Computed values

NaBO2 (sodium metaborate) (Cmc21, No. 36), under uniaxial strain of +1.5% in the [010] direction by PBEsol (remark: without LO-TO splitting) → top zone-centre optical mode 1438 cm^-1
ordered Hg0.25Cd0.75Se (P-43m, No. 215), same cell size and shape as HgZn3Se4 by PET-OMat-S (machine-learned potential) (remark: without LO-TO splitting) → top zone-centre optical mode 236 cm^-1
AtCl3 (Cmc21, No. 36) by rev-vdW-DF2 (remark: without LO-TO splitting) → top zone-centre optical mode 280 cm^-1
In4HgSb4S (R3m, No. 160) by PET-OMat-S (machine-learned potential) (remark: without LO-TO splitting) → top zone-centre optical mode 276 cm^-1
BaSeI (Immm) by PBEsol (remark: without LO-TO splitting) → top zone-centre optical mode 280 cm^-1
La2MgCd (P4/mmm) by r2SCAN (remark: without LO-TO splitting) → top zone-centre optical mode 197 cm^-1
chalcopyrite silver gallium telluride, [100]–[001] shear strain: +2.4% by r2SCAN (remark: without LO-TO splitting) → top zone-centre optical mode 202 cm^-1
wurtzite beryllium telluride, pressure: 4 GPa by GFN1-xTB (tight binding) (remark: without LO-TO splitting) → top zone-centre optical mode 690 cm^-1 [measured: BeTe (F-43m): highest zone-centre phonon 461 cm⁻¹ (film, Raman scattering)]
InNaCs2Br4 (P2/m, No. 10), same cell size and shape as Cs2NaInI4 by PBEsol (remark: without LO-TO splitting) → top zone-centre optical mode 92 cm^-1
ZnLi3 (I4/mmm, No. 139), same cell size and shape as Pd3Zn by PBEsol (remark: without LO-TO splitting) → top zone-centre optical mode 445 cm^-1
CdCuAgSiTe4 (I-4, No. 82) by PBEsol (remark: without LO-TO splitting) → top zone-centre optical mode 343 cm^-1
rock salt barium telluride (Fm-3m, No. 225), under biaxial strain of -0.75% in the (001) plane by r2SCAN (remark: without LO-TO splitting) → top zone-centre optical mode 99 cm^-1
gamma-Rh2SrAs2, under uniaxial strain of +3.6% in the [001] direction by PBEsol (remark: without LO-TO splitting) → top zone-centre optical mode 257 cm^-1
Nb4Co3Ir (I4/mmm), -3% uniaxial strain along [110] by PET-MAD-S 1.6 (machine-learned potential) (remark: without LO-TO splitting) → top zone-centre optical mode 285 cm^-1
Hg5CdS4Te2 (P3m1, No. 156), under uniaxial strain of +1% in the [11-20] direction by r2SCAN (remark: without LO-TO splitting) → top zone-centre optical mode 272 cm^-1
VRuGe (P-6m2), on the lattice of NbRuGe by HSE06 (remark: without LO-TO splitting) → top zone-centre optical mode 251 cm^-1
Na2Se5 (C2/m, No. 12), same cell size and shape as Na2Te5 by PBEsol (remark: without LO-TO splitting) → top zone-centre optical mode 243 cm^-1
Al2CuSe3I (Cm, No. 8) by r2SCAN (remark: without LO-TO splitting) → top zone-centre optical mode 386 cm^-1
Hg7PbSSe7 (P3m1, No. 156) by GAM (remark: without LO-TO splitting) → top zone-centre optical mode 202 cm^-1
Ag2BaSi2 (I4/mmm, No. 139), +2% biaxial (110) strain at constant perpendicular cell length by HSE06 (remark: without LO-TO splitting) → top zone-centre optical mode 354 cm^-1
NH4At (Imm2, No. 44) by r2SCAN (remark: without LO-TO splitting) → top zone-centre optical mode 3417 cm^-1
SrH2PbO2BrCl (Cm, No. 8), under uniaxial strain of +2% in the [100] direction by r2SCAN (remark: without LO-TO splitting) → top zone-centre optical mode 3762 cm^-1
KCsSe (F-43m, No. 216) by PBEsol (remark: without LO-TO splitting) → top zone-centre optical mode 101 cm^-1
BiPtBaO6 (P312, No. 149) by MACE-MPA-0 (machine-learned potential) (remark: without LO-TO splitting) → top zone-centre optical mode 565 cm^-1